Computed values

With DFT (r2SCAN), we obtain for ZrTiGe2O8 (Immm) a mean electronic relative permittivity of 4.925 and a long-wavelength refractive index (mean over directions) of 2.219.

Calculations on dinickel boride (I4/mcm, tetragonal) with DFT (r2SCAN) yield a volume of 8.5 Å³/atom. As measured, Ni2B (I4/mcm) has a volume of 8.82 Å³/atom (diffraction).

Calculations on rutile SnO2 (P42/mnm) (-1% biaxial strain in the (100) plane) with TM yield an energy relative to the unstrained cell of 2.055 meV/atom and a mean in-plane stress, positive in tension of -2.409 GPa.

Calculations on yttrium oxytelluride (P-3m1, trigonal) with DFT (PBEsol) yield a bulk modulus of 106 GPa.

Calculations on 2H-carborundum (under uniaxial strain of +2.4% in the [1-100] direction) with DFT (PBEsol) yield an energy relative to the unstrained cell of 8.470 meV/atom and a uniaxial stress, positive in tension of 11.10 GPa.

Calculations on Ag2InGaTe4 (I-4, tetragonal) with hybrid DFT (HSE06) yield a calculated band gap of 1.10 eV. When AgGa0.5In0.5Te2 (alloy, I-42d) is measured, the band gap is 1.14 eV (film, optical absorption).

With hybrid DFT (HSE06), we obtain for Cu3Al (R-3m, rhombohedral) (remark: doubtful) a density of states within about 0.2 eV of the Fermi level of 0.176 states/eV per atom and a mean Fermi velocity of 10.91 10⁵ m/s.

With DFT (PBEsol), we obtain for ScBi2SbS6 (P1, triclinic) (under uniaxial strain of -2.4% in the [001] direction) (remark: without LO-TO splitting) a highest zone-center phonon frequency of 331 cm-1.